DFT results

We ran PET-OMat-S (machine-learned potential) on BiGa2N3 (No. 156) (on the lattice of InGa2N3) (remark: without LO-TO splitting) and found that its highest optical phonon frequency at Γ is 735 1/cm.
We ran SevenNet-l3i5 (machine-learned potential) on Mg4ZnO5 (R-3m) (remark: without LO-TO splitting) and found that its highest optical phonon frequency at Γ is 608 1/cm.
We ran PET-OMat-S (machine-learned potential) on CdPbSTe (R3m) (remark: without LO-TO splitting) and found that its highest optical phonon frequency at Γ is 231 1/cm.
Measurements on MoTe2 (P63/mmc) find a highest zone-centre phonon of 290 cm⁻¹ (micro-Raman). When 2H-MoTe2 (P63/mmc) is calculated with LDA (remark: without LO-TO splitting), the highest optical phonon frequency at Γ is 295 1/cm.
When CCuGa (No. 216) is calculated with PET-OMAD-S (machine-learned potential) (remark: without LO-TO splitting), the highest optical phonon frequency at Γ is 271 1/cm.
When L12 Pt3Zn is calculated with PBEsol (remark: without LO-TO splitting), the highest optical phonon frequency at Γ is 199 1/cm.
Experimentally, F2Mg (rutile, P42/mnm) at ambient pressure has a highest zone-centre phonon of 511.2 cm⁻¹ (single crystal, 300 K, Raman spectroscopy). We ran PBEsol on F2Mg (No. 205) (at 10 GPa) (remark: without LO-TO splitting) and found that its highest optical phonon frequency at Γ is 520 1/cm.
We ran PET-OMat-S (machine-learned potential) on MnNi9Pt2 (No. 65) (remark: without LO-TO splitting) and found that its highest optical phonon frequency at Γ is 264 1/cm.